Computed values

Q: What does HSE03 give for CGe<sub>4</sub>Sn<sub>3</sub> (space group P3m1) (uniaxial [0001] strain of -1%)?
A: The DOS within ~0.2 eV of E<sub>F</sub> is 0.093 states/eV per atom, the strain-induced change in total energy is 1.079 meV/atom and the uniaxial stress (+ tensile, − compressive) is -1.480 GPa.

Q: What does HSE12s give for B<sub>2</sub>Co<sub>2</sub>La (space group Fddd)?
A: The calculated energy band gap is 0.00 eV.
When B2Co2La (I4/mmm) is measured, the band gap is 0 eV (metallic, no gap).